GeBiSbTe4 (R-3m, No. 166) | rVV10 | calculated VBM–CBM gap 0.39 eV; vs experimental value: band gap 0.2 eV (trigonal)
La2NiZnO6 (R-3, No. 148) | rSCAN | calculated VBM–CBM gap 1.21 eV
ZrMoSiGe (Pmmm), at 12 GPa | DFT (PBEsol) | calculated VBM–CBM gap 0.00 eV
cesium lead tribromide (Pm-3m, No. 221), on the lattice of CsHgBr3 | DFT (PBEsol) | calculated VBM–CBM gap 0.50 eV
SnW2MoS8 (P3m1, No. 156), -3% uniaxial strain along [11-20], other dimensions held | rev-vdW-DF2 | calculated VBM–CBM gap 0.00 eV
sodium nitrite (Imm2, No. 44), +1.6% uniaxial strain along [010], other dimensions held | HSE06@PBE | calculated VBM–CBM gap 4.44 eV; vs experimental value: unstrained NaNO2 (Imm2): optical gap 3.14 eV (293.15 K, optical absorption edge)
Ba3SrNb2O9 (P63/mmc, No. 194), -1.5% biaxial strain in the (0001) plane | DFT (PBE) | calculated VBM–CBM gap 3.49 eV
Ag2GeS3 (Cc, No. 9) | HSE06 hybrid DFT | calculated VBM–CBM gap 1.29 eV; vs experimental value: Ag2GeS3 (Cmc21): band gap 1.98 eV (optical absorption edge)
Sb3Al4P4As3 (R3m) | PBE+D3(BJ) | calculated VBM–CBM gap 0.00 eV
SeS2 (C2), +1% biaxial strain in the (010) plane | PBE+D3(BJ) | calculated VBM–CBM gap 1.22 eV
Ga2TeSe (P-6m2, No. 187), -0.8% uniaxial strain along [1-100] | HSE06@PBE | calculated VBM–CBM gap 0.82 eV; vs experimental value: GaTe0.5Se0.5 (alloy, monoclinic, C2/m): band gap 1.8 eV (nanostructure, photoluminescence)
MnNbBr6 (P-31m, No. 162) | DFT (PBE) | calculated VBM–CBM gap 0.00 eV
Sn2OS (P-4m2, No. 115) | HSE06@PBE | calculated VBM–CBM gap 0.65 eV
Ga3PAs2 (Cc, No. 9) | PBE0@PBE | calculated VBM–CBM gap 2.11 eV
Mo4SSeTe6 (Pm, No. 6), -1% uniaxial strain along [010] | HSE06@PBE | calculated VBM–CBM gap 0.97 eV
Cd4Se3Te (P3m1, No. 156), +1.5% uniaxial strain along [0001] | DFT (PBEsol) | calculated VBM–CBM gap 0.00 eV
GeSi6C7 (R3m, No. 160) | optB88-vdW | calculated VBM–CBM gap 0.00 eV
BNbO4 (Cmmm) | TPSS | calculated VBM–CBM gap 1.00 eV
ThRu2Sn2 (I4/mmm) | MS2 | calculated VBM–CBM gap 0.00 eV
niobium mononitride (I41md, No. 109) | HSEsol | calculated VBM–CBM gap 0.88 eV; vs experimental value: NbN (δ, cubic, Fm-3m): band gap 0 eV (a metal, no gap)
Si2CGe (Cm, No. 8), -1.5% biaxial strain in the (001) plane | optB86b-vdW | calculated VBM–CBM gap 0.00 eV
zinc-blende magnesia | r2SCAN meta-GGA | calculated VBM–CBM gap 4.28 eV; vs experimental value: MgO (rocksalt, Fm-3m): band gap 7.5 eV (direct)
MoSeTe (P-3m1) | PBE+D3(BJ) | calculated VBM–CBM gap 0.33 eV
PbAl2HfO6 (P4/mmm, No. 123) | r2SCAN meta-GGA | calculated VBM–CBM gap 2.57 eV